Simulation summary

Experiment gives Ca2CdAs2 (Cmc21) a band gap of 1.0 eV (UV/vis absorption). HSE06 predicts that Ca₂CdAs₂ (space group Cmc2₁) has a theoretical band gap of 1.56 eV.

HSE06 predicts that a Mo_Ti center in TiIr₃ (space group P6₃/mmc) (1-in-6 replacement) has a density of states within about 0.4 eV of the Fermi level of 0.465 states/eV per atom.

PBEsol gives Zn4Al3 (space group P63/m) a lowest optical phonon at the zone centre (negative if imaginary) of 51.00 cm⁻¹.

In the lab, Ta2Si (tetragonal, I4/mcm) shows a density of 13.54 g/cm³ (theoretical density). r2SCAN predicts that ditantalum silicide (space group Pnma) has a lattice constant a of 6.720 Å, a lattice constant b of 3.493 Å, a lattice constant c of 8.298 Å, a density of 13.30 g/cm³, a mean distance to the nearest neighbour of 2.570 Å and a shortest distance between two atoms of 2.537 Å.

LDA predicts that a (110)-oriented film of Ru₂CoCuAl₄ (~8 Å thick, outermost Al replaced by Ir) has a net moment of 0.10 μB/atom.

r2SCAN predicts that CrRu5 (space group P-62m) has a density of states within about 0.4 eV of the Fermi level of 0.894 states/eV per atom.

PBEsol gives Mo2Ru3Si3Ge2 (space group P2/m) a density of states within about 0.4 eV of the Fermi level of 0.630 states/eV per atom.

r2SCAN+rVV10 predicts that RuNi₅ (space group Pmmn) has a density of states within about 0.4 eV of the Fermi level of 0.961 states/eV per atom, a spin polarisation near the Fermi level of -47.21 % and a largest spin moment on one atom of 1.576 μB.

M06-SX predicts that a neutral Ni_As center in gersdorffite-P213 (nickel sulfarsenide) (24-atom host supercell) has a net spin moment of the cell of 5.015 μB and a largest spin moment on one atom of 0.985 μB.

r2SCAN predicts that Mn substituting for Al in Ti2AlC MAX phase (space group P63/mmc) (12.5% Mn) has a lattice constant a of 3.050 Å, a lattice constant c of 13.80 Å, a mean distance from the doped site to its 12 nearest neighbours of 2.979 Å and a change in volume per atom of 0.309 %.

r2SCAN predicts that the (110) face of Nb₅Ru₃ (space group P4/mmm) (9.0 Å slab) has a theoretical band gap of 0.00 eV.

HSE06 gives an Ag_Si center in trichromium silicide (space group Pm3̄n) (1-in-8 replacement) a density of states within about 0.4 eV of the Fermi level of 0.484 states/eV per atom.

MS2 predicts that Hg3PbTe4 (space group Pm-3m) has a density of states within about 0.4 eV of the Fermi level of 0.468 states/eV per atom.

PBEsol gives YNiSi (space group I4₁md) a density of states within about 0.4 eV of the Fermi level of 0.722 states/eV per atom.

r2SCAN predicts that a neutral V_O center (site 3 of 3) in K₂BaCuN₆O₁₂ (space group Fmmm) (44-atom host supercell) has a largest spin moment on one atom of 0.551 μB.

vdW-DF-cx gives a 2D slab of Bi₂Sb₄S₄Te₅ (space group Cm) (2 monolayers) an ionization energy of 5.13 eV.